Calculated properties

| Crystal | Space group | Functional | Result | measured |
|---|---|---|---|---|
| Ca2Bi2O5 | P21/c | MACE-MPA-0 (machine-learned potential) | Voigt–Reuss–Hill shear modulus 18.23 GPa; Hill Young's modulus E_H 48.13 GPa | - |
| CGe2Sn3 | I-4m2 | r2SCAN+rVV10 | near-Fermi-level density of states (DOS, window half-width ≈ 0.2 eV) 0.135 states/eV per atom | - |
| O6Sr2TiZr | I4/m | PBEsol+U | calculated minimum vertical band gap 2.951 eV | - |
| LiAlI4 | I41md | PET-OMat-S+D3(BJ) (machine-learned potential) | B_0 11 GPa | - |
| Ir2PdSi4Ti | Pm | DFT (PBEsol) | Pd-site bond length averaged over the 6 nearest neighbours 2.518 Å | - |
| CSi | Pmm2 | DFT (PBE) | volume 11 Å3/atom | CSi (R3m): volume 10.35 Å³/atom (diffraction) |
| Al3As2P | P3m1 | PBE+D3 | calculated minimum vertical band gap 2.107 eV | - |
| Al6TaW | C2/m | DFT (PBEsol) | W-site bond length averaged over the 12 nearest neighbours 2.777 Å | - |